First-principles data

| crystal | symmetry | system | experiment | functional | remark | maximum zone-center phonon frequency (no LO-TO splitting) [1/cm] |
|---|---|---|---|---|---|---|
| Pb2CdS3 | Immm | - | - | SG4 | without LO-TO splitting | 235 |
| BaSrGe | #216 | in the unit cell of BaSrSi | - | PET-OMAD-S (machine-learned potential) | without LO-TO splitting | 117 |
| ZrAgCu4 | #216 | - | - | PBEsol | without LO-TO splitting | 333 |
| gamma-InSe | R3m | +3% shear strain between [1-100] and [0001] | unstrained InSe (gamma (layered), R3m): highest zone-centre phonon = 227 cm⁻¹ (Raman) | PET-OMAD-S+D3(BJ) (machine-learned potential) | without LO-TO splitting | 228 |
| In4P2AsSb | #156 | (0001) in-plane biaxial strain of -3%, no out-of-plane cell relaxation | - | GFN1-xTB (tight binding) | without LO-TO splitting | 369 |
| CO2 | #119 | - | CO2 (alpha-CO2 (cubic), Pa-3): highest zone-centre phonon = 2344 cm⁻¹ (film, 65 K, infrared transmission spectroscopy) | PBEsol | without LO-TO splitting | 1225 |
| Zr2Ti3Ir | #166 | - | - | PBEsol | without LO-TO splitting | 347 |
| La2Pd2GeAs | #187 | pressure: 2 GPa | - | r²SCAN | without LO-TO splitting | 216 |